Calculated properties

formula  space group  case  functional  remark  result  expt.
NaSnP  #164  -  r2SCAN+rVV10  -  net spin moment 0.00 μB/atom  -
Li3Sb(OH)6F2  #166  -  r2SCAN+rVV10  -  calculated Eg 4.63 eV  -
barium tetrafluoridobromate(III) (BaBr2F8)  #82  (112) surface plane  r2SCAN  -  surface energy γ 0.26 J m⁻²  -
Rb2GdScO4  #10  -  r2SCAN+rVV10  -  formation enthalpy -2.94 eV atom⁻¹  -
SiC2H4F4  #2  -  r2SCAN+rVV10  -  formation enthalpy -1.63 eV atom⁻¹  -
Al2N  #160  He_i  r2SCAN  -  He binding energy (one added atom) -1.86 eV; volume change on inserting one He atom 6.0 Å^3; change in total magnetic moment of the cell on adding one He atom 0.00 μ_B  -
Ba26LaO27  #225  -  r2SCAN  -  bulk modulus B 77 GPa  -
SrSc5Ru4  #129  -  r2SCAN  -  bulk modulus B 47 GPa  -
Y7BeIr16O48  #157  -  r2SCAN  -  formation enthalpy -1.58 eV atom⁻¹  -
NdTaO4  P2/c  (010) surface  r2SCAN  4f levels left out  IP 7.38 eV  -
La4V3O12(PO4)  #1  (100) surface plane  r2SCAN  -  surface energy γ 0.58 J m⁻²  -
dizinc titanate (Zn2TiO4)  #74  H_i  derived from the study of a defect (r2SCAN, against HSE06's band edges), and from the study of self-trapping (r2SCAN, with the carrier's self-interaction removed)  -  energy change on substituting a proton for a hole -0.86 eV  -
brannerite-type MgV2O6  C2/m  -  r2SCAN+U  -  net spin moment 0.00 μB/atom  -
K2GeO3  Cmc21  -  HSE06  -  calculated Eg 4.88 eV  -
BiAl(AsO3)(BO3)  #4  -  r2SCAN  -  ρ 4.87 g/cm3; E_compound − E_competing phases 44 meV per atom; E_coh 5.31 eV atom⁻¹  -
tungstia (WO3)  #183  -  r2SCAN  -  formation enthalpy -2.29 eV atom⁻¹  WO3 (P21/c): formation enthalpy -842.9 kJ/mol